DFT results

compound; symmetry; system; functional; remark; result; measured
AlYO₃; #26; -; SevenNet-l3i5 (machine-learned potential); without LO-TO splitting; top zone-centre optical mode 754 cm⁻¹; -
AlW; -; (001) thin film, ~11 Å thick, outermost Al replaced by Ga; DFT (PBEsol); doubtful; average DOS within approximately ±0.2 eV of the Fermi level 0.548 states/eV per atom; -
CrTe2I; C2/m; sheet, 2 layers; MACE-MPA-0+D3(BJ) (machine-learned potential); -; cleavage energy E_cl 0.45 J/m2; -
rhombohedral BiI₃; -; -; PET-OMAD-S+D3(BJ) (machine-learned potential); -; volume 37.7 Å^3/atom; volume = 42.23 Å³/atom (diffraction)
CuSc₂Y; #63; neutral vacant Sc site, supercell size: 32 atoms, reference: pure elements; r2SCAN meta-GGA; -; defect formation enthalpy ΔH_f 2.01 eV; -
Ni₂Pd; #71; Pt-on-Ni substitution, doped with 25% platinum; DFT (PBEsol); -; "average DOS within approximately ±0.4 eV of the Fermi level 1.485 states/eV per atom; spin polarization near the Fermi level -51.31 %; total spin magnetic moment of the cell 3.137 Bohr magnetons; largest local spin magnetic moment μ_spin 0.789 Bohr magnetons"; -
Zn₂YbAs₂; #164; -; PET-OMat-S (machine-learned potential); doubtful: it relaxed to a cell whose proportions differ from the given one's by over 8%; formation enthalpy -0.56 eV/atom; -
Ga₃Ru₂Ca (110); #63; 18.1 Å thick film; r2SCAN meta-GGA; -; calculated energy gap 0.00 eV; -
HfSc₃C₂Sb₂; #156; -; r2SCAN meta-GGA; -; volume 17.8 Å^3/atom; -
AlAuScLi; #216; -; PET-OMat-S (machine-learned potential); -; volume 16.7 Å^3/atom; -
W3Mo; P4/mmm; neutral H interstitial, 32-atom cell, from the pure elements; DFT (PBEsol); -; defect formation enthalpy ΔH_f 0.65 eV; -
GaY₄TeSe₂; #10; Al-on-Ga substitution, site fraction 1/4; HSE06 hybrid DFT; -; substitution energy 0.85 eV; -
Sr5Au2Ag; Fmmm; Cu substituting for Au (site 2 of 2), 1 in 8; SOGGA11; -; average DOS within approximately ±0.4 eV of the Fermi level 0.714 states/eV per atom; -
La₈GeTe₄S₃; #166; neutral Te self-interstitial, supercell size: 32 atoms, reference: pure elements; optPBE-vdW; doubtful: it includes the strain energy of another functional's geometry; defect formation enthalpy ΔH_f 1.39 eV; -
IrV₇; #139; neutral antisite Ir on the vanadium sublattice (site 1 of 3), calculated in a cell of 32 atoms; r2SCAN meta-GGA; -; "avg. 1NN radial relaxation around the defect (+ outward, − inward) 0.033 Å; largest displacement of a host atom 0.040 Å"; -
Mn₅Si; #189; -; HSE12s; -; average DOS within approximately ±0.2 eV of the Fermi level 0.527 states/eV per atom; -